Computed values

compound; symmetry; case; functional; remark; result; experiment
GeF4; I-43m, cubic; -; M06-2X; -; calculated smallest valence-to-conduction band gap at the same k-point 12.59 eV; -
C2Cl16Si6; P-1, triclinic; at 4.5 GPa; revPBE0; -; calculated smallest valence-to-conduction band gap at the same k-point 6.632 eV; -
PbGe3Te4; R3m; at 1 GPa; r²SCAN; -; calculated smallest valence-to-conduction band gap at the same k-point 0.849 eV; -
BaLuTe2Br; P4/mmm, tetragonal; -; HSE; -; "calculated smallest valence-to-conduction band gap at the same k-point 2.021 eV; G_VRH 20.06 GPa; Young's modulus (Voigt–Reuss–Hill average) 51.46 GPa; elastic stiffness c11 82.17 GPa; elastic stiffness c12 22.56 GPa; elastic stiffness c13 13.38 GPa"; -
SrAg2Te2; C2/c, monoclinic; -; evGW0@r²SCAN; -; calculated smallest valence-to-conduction band gap at the same k-point 2.079 eV; -
Ga2TeSe; Ima2, orthorhombic; +3% biaxial strain in the (001) plane, other dimensions held; mBJ; -; calculated smallest valence-to-conduction band gap at the same k-point 0.560 eV; GaTe0.5Se0.5 (alloy, monoclinic, C2/m): band gap = 1.8 eV (nanostructure, photoluminescence)
C14H16N2O6; P-1, triclinic; at 4 GPa; DD-r²SCANH; -; calculated smallest valence-to-conduction band gap at the same k-point 3.182 eV; -
Mg2Pb5S5Se2; Cm, monoclinic; -1% uniaxial strain along [010]; WC; -; calculated smallest valence-to-conduction band gap at the same k-point 0.804 eV; -
InGaSSe; Pmn21, orthorhombic; -; HSE06@PBE; -; calculated smallest valence-to-conduction band gap at the same k-point 2.304 eV; -
NaAu3HfTe4; P-43m, cubic; -; TASK; -; calculated smallest valence-to-conduction band gap at the same k-point 1.437 eV; -
Sc2CuGaO5; P3m1, trigonal; -; TPSSh; doubtful: the run may have ended in a false, metastable or unconverged electronic or spin state; calculated smallest valence-to-conduction band gap at the same k-point 0.273 eV; -
MgHg2Be2Te5; R3m, rhombohedral; at 3 GPa; GGA-PBEsol; -; calculated smallest valence-to-conduction band gap at the same k-point 0.694 eV; -
B4BiAsSb2; Amm2, orthorhombic; -0.8% biaxial strain in the (001) plane; HSE; -; "calculated smallest valence-to-conduction band gap at the same k-point 1.127 eV; median optical transition energy 5.624 eV; strain energy 1.633 meV atom⁻¹; average in-plane normal stress (+ tensile, − compressive) -1.888 GPa"; -
SrLu2HfO6; R-3, rhombohedral; -2% biaxial strain in the (0001) plane; r²SCAN; -; calculated smallest valence-to-conduction band gap at the same k-point 4.994 eV; -
Pb4SSeTe2; Imma, orthorhombic; +1.5% shear strain between [010] and [001]; HSE; -; calculated smallest valence-to-conduction band gap at the same k-point 0.946 eV; -
Sn2Ge6Se6TeS; Imm2, orthorhombic; -; HSE; -; calculated smallest valence-to-conduction band gap at the same k-point 0.616 eV; -